- alpha-GeTe, biaxial ε_∥ = +1%, (0001) plane: r2SCAN average volume per atom 28 Å³/atom; vs expt.: unstrained GeTe (Fm-3m): volume = 26.81 Å³/atom (diffraction)
- Ga2In2SbAs3 in #8: PET-OMat-S (machine-learned potential) enthalpy of formation -0.2 eV/atom